Compound & Symmetry & System & Theory & Remark & Result & measured \\
\hline
ReMo2NbS8 & - & sheet, +1% biaxial strain in its plane & GGA-PBEsol & - & CBM depth below vacuum 4.6 eV & - \\
GaScO3 & #62 & - & PET-MAD-S 1.6 (machine-learned potential) & - & atomic volume 10 Å³ per atom & - \\
Ni3SeO6 & #146 & +1% biaxial strain in the (10-10) plane, other dimensions held & GGA-PBEsol & not the ground state & calculated band gap Eg 0.0 eV & - \\
NbSi5C3Ge3 & #156 & +3.6% biaxial strain in the (0001) plane, other dimensions held & GGA-PBE & - & average nearest-neighbor distance 2.106 Å; minimum first-shell distance around C 1.886 Å; maximum distance from C to its first-shell neighbors 2.155 Å & - \\
NiLiSi2 & #63 & - & SCAN & doubtful: it includes the strain energy of another functional's geometry & ΔHf -0.3 eV per atom & - \\
Al2YSc3N6 & #12 & - & GGA-PBEsol & - & mass density 4.590 g/cc; average nearest-neighbor distance 2.102 Å; cell parameter a 9.859 Å; unit-cell edge length b 4.488 Å; length of lattice vector c 6.242 Å; lattice parameter β (conventional cell) 108.6 ° & - \\
W2CSi & #166 & - & GGA-PBEsol & - & atomic volume 13 Å³ per atom & - \\
ZrHfSr2O6 & #87 & - & LDA & - & atomic volume 13 Å³ per atom & - \\
Li2PdP2O7 & Imma & +2.25% uniaxial strain along [100] & GGA-PBE & - & cell parameter a 6.652 Å; unit-cell edge length b 13.14 Å; length of lattice vector c 7.208 Å; mass density 3.102 g/cc; average nearest-neighbor distance 1.658 Å; minimum first-shell distance around Li 1.984 Å & Li2PdP2O7 (Imma): a = 12.586, b = 7.495, c = 5.812 Å (powder XRD, on the paper's own axes) \\
Ta2LuYO8 & #3 & - & GGA-PBEsol & - & static εr 17 & - \\
Mn3V4KO12 & #1 & - & r²SCAN & - & largest local spin magnetic moment μ_spin 4.310 μ_B & - \\
SnWO5 & Pmc21 & +2% uniaxial strain along [001] & r2SCAN+SOC & - & average electron effective mass 1.24 mₑ & - \\
NbTiN2 & #123 & -2.4% biaxial strain in the (001) plane & GGA-PBE & - & average DOS within approximately ±0.2 eV of the Fermi level 0.434 states/eV per atom; avg. Fermi velocity vF 7.945 10⁵ m/s & - \\
Al2Se3 & #146 & +2.25% biaxial strain in the (0001) plane, other dimensions held & PBE+D4 & - & hole effective mass (harmonic mean over directions) 1.300 mₑ; total energy per atom referenced to zero strain 7.690 meV atom⁻¹; mean in-plane stress (negative in compression) 2.144 GPa & - \\
Pt3Ga3BC & Amm2 & - & PET-OMat-S (machine-learned potential) & - & lowest q = 0 optical phonon frequency ν_opt (minus sign if imaginary) -39.71 cm-1 & - \\
SnNi2Ag & #216 & - & MACE-MPA-0 (machine-learned potential) & - & elastic tensor component C11 101.3 GPa; elastic tensor component C12 131.0 GPa; elastic tensor component C44 48.02 GPa & - \\
Bi2Fe2Rb & #139 & spins alternating (100) planes & GGA-PBEsol & - & atomic volume 26 Å³ per atom & - \\
Sn3CdO4 & Cm & - & r2SCAN0 & - & calculated band gap Eg 2.2 eV & - \\
VNbO5 & #9 & - & GGA-PBE & - & minimum first-shell distance around Nb 1.826 Å; maximum distance from Nb to its first-shell neighbors 2.209 Å & - \\
AgCu2Au & P3m1 & on the lattice of AgCu2In & GGA-PBEsol & - & average nearest-neighbor distance 2.610 Å; average distance from the Au site to its 12 nearest neighbors 2.872 Å & - \\
Cu6S2HCl & #5 & - & PET-OMat-S (machine-learned potential) & - & Voigt–Reuss–Hill shear modulus 16.66 GPa; Hill-averaged Young's modulus 46.80 GPa; VRH Poisson's ratio 0.405; speed of sound (longitudinal, polycrystalline) 4.320 km/s; polycrystalline transverse sound velocity 1.730 km/s; Debye characteristic temperature from elastic data 239.9 K & - \\
TiNbTaN3 & #187 & - & GGA-PBE & - & atomic volume 10 Å³ per atom & - \\
SnTe & #225 & on the lattice of GeTe & GGA-PBEsol & - & average nearest-neighbor distance 2.953 Å; average distance from the Sn site to its 6 nearest neighbors 2.953 Å & - \\
AuAg3S2 & #72 & - & LDA & doubtful: the gap is so narrow that the bands may be crossed or inverted & calculated smallest direct gap 0.244 eV & - \\